Computed values

r²SCAN+rVV10 gives Sr₂SbS₂ (space group P4/nmm) a net spin moment of 0.00 μB per atom.

DFT (r2SCAN) gives NiAs-type RhBi (space group P63/mmc) a V/N of 21.0 Å³/atom. In experiments on it, the volume is 20.55 Å³/atom (diffraction).